DFT results

C14H16N6NiO4S2 (P-1) by r²SCAN+rVV10 => elastic constant (C44) 9.8 GPa, elastic constant (C55) 8.7 GPa, elastic constant (C66) 9.3 GPa, elastic constant (C14) -1.7 GPa, elastic constant (C15) 0.8 GPa, elastic constant (C16) 5.2 GPa
C2H7N4SBr (P-1) by r²SCAN+rVV10 => volume 10.8 Å³/atom; vs observed: volume = 11.47 Å³/atom (295 K, diffraction)
DyIrSi3 (I4mm) by DFT (r2SCAN) (remark: metallic, and in good metals electrons carry most of the heat) => bulk over shear modulus 2.14, longitudinal sound speed 5.15 km/s, transverse sound speed 2.76 km/s, mean sound speed 3.08 km/s, Debye temperature 357 K, minimum lattice thermal conductivity 0.90 W/(m K)
sillenite CoBi12O20 by hybrid DFT (HSE06) => theoretical band gap 2.30 eV